Calculated properties

PBE run on Pb₈S₆SeTe (#166), -0.5% uniaxial deformation along [0001] finished: strain energy Es = 0.118 meV atom⁻¹, axial stress under uniaxial loading (tensile positive) = -0.246 GPa
HSE06 run on BaSrTi₂O₆ (#38) finished: theoretical min. direct gap = 3.584 eV; vs expt.: BaSrTi2O6 (alloy, Pm-3m): smallest direct gap = 3.96 eV (film, optical transmittance)
PBE+D3(BJ) run on TiMoSe4 (Pmma) finished: theoretical bandgap energy = 0.0 eV
PBEsol run on W2MoO9 (Cmmm), -0.75% uniaxial strain along [001] finished: strain energy Es = 1.668 meV atom⁻¹, axial stress under uniaxial loading (tensile positive) = -4.424 GPa
r²SCAN run on CdHgTe₂ (#156), -3% uniaxial deformation along [112̄0] (remark: doubtful: the gap is so narrow that the bands may be crossed or inverted) finished: theoretical min. direct gap = 0.099 eV
r²SCAN run on La₂Ag₁₇ (#166) finished: V/N = 20 Å3/atom
LDA run on TiOCl, sheet, -1.2% biaxial strain in its plane finished: electronic density of states near the Fermi level (within about 0.2 eV) = 0.454 states/eV per atom, strain energy Es = 2.873 meV atom⁻¹, mean normal membrane stress (tension positive) = -1.898 N/m
r²SCAN run on W finished: V/N = 16 Å3/atom; vs expt.: volume = 15.85 Å³/atom (diffraction)
PET-OMat-S (machine-learned potential) run on MnFe2Pd4Ni5 (Pmm2), -2% biaxial strain in the (001) plane finished: V/N = 12 Å3/atom
GFN1-xTB (tight binding) run on SiSn (P-6m2) finished: GH = 22.88 GPa, polycrystalline Young's modulus (Hill) = 61.82 GPa, elastic modulus C11 = 103.1 GPa, elastic modulus C12 = 54.44 GPa, elastic modulus C13 = 51.04 GPa, elastic modulus C33 = 103.2 GPa
PBEsol run on Pb₂TiSnO₆ (#123) finished: a = 4.010 Å, unit-cell parameter c = 7.967 Å, crystal density = 8.774 g/cm³, average nearest-neighbor distance = 2.131 Å, minimum distance from Pb to its nearest neighbors = 2.769 Å, maximum first-shell Pb–neighbour separation r_max = 2.884 Å
PBEsol run on YSc₂In₃N₆ (#156), biaxial ε∥ = -1%, (0001) plane finished: electron effective mass = 0.48 mₑ
PW91 run on rhombohedral KNbO₃ finished: theoretical min. direct gap = 3.058 eV
PBE run on Mg₂HfGeO₆ (#146) finished: crystal density = 6.058 g/cm³, average nearest-neighbor distance = 1.979 Å, a = 5.182 Å, unit-cell parameter c = 13.99 Å, ⟨d⟩ from the Hf site to its 6 NNs = 2.099 Å
PBEsol run on Ni finished: K0 = 232 GPa; vs expt.: bulk modulus = 177 GPa (298 K)
PBEsol run on AgHg (#221) finished: crystal density = 13.59 g/cm³, average nearest-neighbor distance = 2.904 Å, a = 3.353 Å, ⟨d⟩ from the Hg site to its 8 NNs = 2.904 Å